First-principles data

compound & symmetry & case & theory & remark & result & observed \\
\hline
BiAgS$_2$ & R$\bar{3}$m, no. 166 & (11$\bar{2}$0)-oriented surface, t$_{film}$ = 6.2 Å & DFT-HSE06 & - & theoretical minimum direct band gap 1.290 eV & - \\
V$_6$As$_5$P & P$\bar{6}$2m, no. 189 & - & PET-OMat-S (machine-learned potential) & - & average volume per atom 15 Å³ per atom & - \\
CSi$_3$ & P$\bar{4}$m2, no. 115 & neutral native C interstitial, 32-atom simulation cell & DFT-PBEsol & - & mean density of states in a window of roughly ±0.4 eV centred on E$_F$ 0.167 states/eV per atom & - \\
L12 PtFe$_3$ & Pm$\bar{3}$m, no. 221 & - & DFT-PBEsol & doubtful: it includes the strain energy of another functional's geometry & E$_f$ 0.0 eV atom⁻¹ & - \\
MoNbN$_2$ & P$\bar{6}$m2, no. 187 & (11$\bar{2}$0)-oriented surface, t$_{film}$ = 7.3 Å & PET-OMat-S (machine-learned potential) & - & surface energy 1.5 J m⁻² & - \\
AuPt & P4/mmm, no. 123 & - & DFT (LDA) & - & mean density of states in a window of roughly ±0.4 eV centred on E$_F$ 0.766 states/eV per atom & - \\
tetragonal WSi$_2$ & - & - & DFT (LDA) & - & mean density of states in a window of roughly ±0.4 eV centred on E$_F$ 0.131 states/eV per atom & - \\
TiO$_2$-B & - & (100)-oriented surface, t$_{film}$ = 11.7 Å & SevenNet-l3i5 (machine-learned potential) & - & surface energy 0.7 J m⁻² & TiO2 (rutile, P42/mnm): mean surface energy 2.2 J/m² (calorimetry) \\
monoclinic HfO$_2$ & P2$_1$/c, no. 14 & (001)-oriented surface, t$_{film}$ = 7.8 Å & DFT-PBEsol & - & surface energy 1.6 J m⁻² & - \\
AlN & F$\bar{4}$3m, no. 216 & - & PET-MAD-S 1.6 (machine-learned potential) & - & E$_f$ -1.6 eV atom⁻¹ & AlN (hexagonal, P63mc): formation enthalpy -318.6 kJ/mol \\
ScN & - & (110) film, about 10 Å thick, with Ta for the outermost Sc & DFT (LDA) & - & workfunction 4.4 eV & - \\
ZnGaScO$_4$ & R3m, no. 160 & - & DFT (LDA) & doubtful: it includes the strain energy of another functional's geometry & E$_f$ -2.7 eV atom⁻¹ & - \\
GaSe & - & substitutional As impurity at the Se site in a sheet, As doping level: 5.56% & HSE06@PBE & - & E$_{vac}$ − E$_{CBM}$ 5.3 eV & - \\
AlGaInN$_3$ & P3m1, no. 156 & (11$\bar{2}$0)-oriented surface, t$_{film}$ = 4.9 Å & DFT-PBE & - & ionization energy 5.1 eV & - \\
AuCuSn2 & Imm2 & (010) surface, 16.0 Å film & DFT-PBE & - & mean nearest-neighbour (NN) spacing 2.672 Å; slab thickness between the outermost nuclei 15.74 Å; minimum atomic pair distance r$_{min}$ 2.495 Å & - \\
WMoS4 & Pm & sheet, 2 layers & HSE06@PBE & doubtful & ionization energy 5.6 eV & - \\
ordered Ga$_{0.25}$Al$_{0.75}$As & P1, no. 1 & neutral Ga vacancy defect, vs. pure elements, 32 atoms/cell & DFT-PBEsol & - & formation energy E$_f$ 3.7 eV & - \\
GaInScZr$_3$ & P3m1, no. 156 & - & DFT-PBE & - & mean density of states in a window of roughly ±0.4 eV centred on E$_F$ 1.101 states/eV per atom; formation energy referenced to the P$\bar{6}$m2 phases of Sc$_4$InGa and Zr$_4$InGa 35.37 meV per atom & - \\
CuPt-ordered In$_{0.5}$Ga$_{0.5}$As & - & neutral In vacancy defect, vs. pure elements, 28 atoms/cell & PET-OMat-S (machine-learned potential) & - & formation energy E$_f$ 2.7 eV & - \\
CdAs & Pbca & - & DFT-PBE & - & a-axis length 6.098 Å; lattice parameter b 7.919 Å; lattice constant c 8.160 Å; calculated density 6.316 g/cc; mean nearest-neighbour (NN) spacing 2.576 Å; minimum atomic pair distance r$_{min}$ 2.479 Å & a = 5.993, b = 7.819, c = 8.011 Å (powder, X-ray diffraction, on the paper's own axes), density 6.63 g/cm³ (orthorhombic) \\
ordered Mg$_{0.5}$Cd$_{0.25}$Zn$_{0.25}$S & P3m1, no. 156 & (11$\bar{2}$0)-oriented surface, t$_{film}$ = 6.0 Å & DFT-PBE & - & mean nearest-neighbour (NN) spacing 2.383 Å; slab thickness between the outermost nuclei 4.546 Å; minimum atomic pair distance r$_{min}$ 2.260 Å & - \\
Cd$_3$Mg$_3$Se$_5$S & P31m, no. 157 & - & MACE-MPA-0 (machine-learned potential) & - & bulk modulus 44 GPa & - \\
Ga4Al3BN4As4 & P3m1 & - & DFT-PBEsol & - & mean density of states in a window of roughly ±0.4 eV centred on E$_F$ 0.124 states/eV per atom; formation energy referenced to the P3m1 phases of GaAlNAs and GaBNAs 34.46 meV per atom & - \\
PdCoSi$_2$ & P2$_1$, no. 4 & (100)-oriented surface, t$_{film}$ = 13.9 Å & DFT-PBEsol & - & workfunction 4.7 eV & - \\